First-principles data

When unstrained ZrTiO4 (orthorhombic, Pbcn) is measured, the density is 5.15 g/cm³ (theoretical density from unit cell). Within PBEsol, zirconium titanate (space group I-4m2, #119) (-1% biaxial strain in the (001) plane) is found to have a lattice constant a of 3.847 Å, a lattice constant c of 10.28 Å, a density of 4.435 g/cm³, a mean distance to the nearest neighbour of 1.974 Å, a shortest distance from Ti to its first shell of neighbours of 1.962 Å and a longest distance from Ti to its first shell of neighbours of 1.974 Å.
Within PBEsol, TaNbC2 (space group P-6) (-1.6% biaxial strain in the (0001) plane) is found to have a lattice constant a of 5.164 Å, a lattice constant c of 6.079 Å, a density of 10.57 g/cm³, a mean distance to the nearest neighbour of 2.149 Å, a shortest distance from Ta to its first shell of neighbours of 2.136 Å and a longest distance from Ta to its first shell of neighbours of 2.164 Å.
Experiment gives unstrained ZrCl3 (phase not stated) a density of 3 g/cm³ (291 K). Experiment gives unstrained ZrCl3 (β-TiCl3 type, P63/mcm) a = 6.36 Å (X-ray diffraction). Within r2SCAN+D3(BJ), zirconium trichloride (space group P6_3/mcm, #193) (-0.8% biaxial strain in the (0001) plane) is found to have a lattice constant a of 6.293 Å, a lattice constant c of 6.009 Å, a density of 3.184 g/cm³, a mean distance to the nearest neighbour of 2.542 Å, a shortest distance from Zr to its first shell of neighbours of 2.542 Å and a longest distance from Zr to its first shell of neighbours of 2.542 Å.
Within r²SCAN, TiZrSrBaO6 (space group Pmm2, #25) (+4.5% biaxial strain in the (001) plane) is found to have a lattice constant a of 4.262 Å, a lattice constant b of 16.83 Å, a lattice constant c of 4.027 Å, a density of 5.289 g/cm³, a mean distance to the nearest neighbour of 2.142 Å and a longest distance from O to its first shell of neighbours of 2.268 Å.
LiZrNbAg intermetallic (space group Pmm2, #25) (-1% biaxial strain in the (100) plane) was studied in PBE, where its lattice constant a equals 2.790 Å, its lattice constant b equals 4.407 Å, its lattice constant c equals 11.73 Å, its density equals 6.881 g/cm³, its mean distance to the nearest neighbour equals 2.689 Å and its shortest distance from Li to its first shell of neighbours equals 2.576 Å.
ZrAl2Sn intermetallic (space group Pmm2, #25) (-2% uniaxial strain along [100]) was studied in PBE, where its lattice constant a equals 3.015 Å, its lattice constant b equals 5.095 Å, its lattice constant c equals 5.208 Å, its density equals 5.477 g/cm³, its longest distance from Al to its first shell of neighbours equals 3.108 Å and its mean transverse strain equals 0.476 %.
Within PBE, the scandium nickel phosphide ScNiP (space group Pnma, #62) is found to have a lattice constant a of 6.335 Å, a lattice constant b of 3.740 Å and a lattice constant c of 7.086 Å.
Within PBE, Fe2PtNi intermetallic (space group P2/m, #10) is found to have a lattice constant a of 4.471 Å, a lattice constant b of 2.662 Å, a lattice constant c of 4.526 Å, a density of 11.88 g/cm³, a mean distance to the nearest neighbour of 2.602 Å and a β of the conventional cell of 108.5 °.
Within LDA, the lanthanum aluminum ruthenium oxide La2AlRuO6 (space group P4/mmm, #123) (at 6 GPa) is found to have a lattice constant a of 3.793 Å, a lattice constant c of 7.568 Å, a density of 7.652 g/cm³, a mean distance to the nearest neighbour of 2.024 Å, a shortest distance from Al to its first shell of neighbours of 1.811 Å and a longest distance from Al to its first shell of neighbours of 1.897 Å.
In the lab, NiSi (B31 (MnP type), Pnma) at ambient pressure shows a density of 5.86 g/cm³. In the lab, NiSi (Pmmn) shows a = 3.027 Å (powder XRD, on the paper's own axes). nickel monosilicide (space group Pmmn, #59) (at 8 GPa) was studied in PBE, where its lattice constant a equals 2.940 Å, its lattice constant b equals 3.260 Å, its lattice constant c equals 4.674 Å, its density equals 6.433 g/cm³, its mean distance to the nearest neighbour equals 2.336 Å and its shortest distance from Ni to its first shell of neighbours equals 2.336 Å.
Ga3Sn intermetallic (space group Cm, #8) was studied in PBEsol, where its lattice constant a equals 7.612 Å, its lattice constant b equals 5.101 Å, its lattice constant c equals 4.477 Å, its density equals 6.265 g/cm³, its mean distance to the nearest neighbour equals 2.547 Å and its β of the conventional cell equals 91.15 °.
Ga2InBN4 (space group Cm, #8) (at 20 GPa) was studied in PBEsol, where its lattice constant a equals 11.16 Å, its lattice constant b equals 2.984 Å, its lattice constant c equals 5.259 Å, its density equals 6.749 g/cm³, its mean distance to the nearest neighbour equals 1.732 Å and its shortest distance from B to its first shell of neighbours equals 1.538 Å.
the lithium niobium bismuth oxide Li2NbBiO6 (space group R3, #146) was studied in PBEsol, where its lattice constant a equals 5.346 Å, its lattice constant c equals 14.29 Å, its density equals 5.800 g/cm³, its mean distance to the nearest neighbour equals 2.015 Å, its shortest distance from Bi to its first shell of neighbours equals 2.071 Å and its longest distance from Bi to its first shell of neighbours equals 2.198 Å.
Experiment gives unstrained SiC (α (mainly 6H), P63mc) a density of 3216 kg/m³ (ceramic, hot-pressed, Al-based sintering aid). Experiment gives unstrained SiC (α, hexagonal, P63mc) a = 3.073, c = 15.07 Å. 6H-SiC (space group P63mc) (+1% biaxial strain in the (0001) plane) was studied in PBE, where its lattice constant a equals 3.126 Å, its lattice constant c equals 15.16 Å, its density equals 3.115 g/cm³, its mean distance to the nearest neighbour equals 1.902 Å, its shortest distance from Si to its first shell of neighbours equals 1.900 Å and its longest distance from Si to its first shell of neighbours equals 1.911 Å.
Within PBE+D3(BJ), zinc silicon nitride (space group P-6m2, #187) (at 3 GPa) is found to have a lattice constant a of 3.128 Å, a lattice constant c of 5.306 Å, a density of 4.487 g/cm³, a mean distance to the nearest neighbour of 1.806 Å, a shortest distance from Zn to its first shell of neighbours of 1.806 Å and a longest distance from Zn to its first shell of neighbours of 1.806 Å.
Within PBE, Al3GaAsSb3 (space group R3m, #160) is found to have a lattice constant a of 4.318 Å, a lattice constant c of 42.32 Å, a density of 4.307 g/cm³ and a mean distance to the nearest neighbour of 2.613 Å.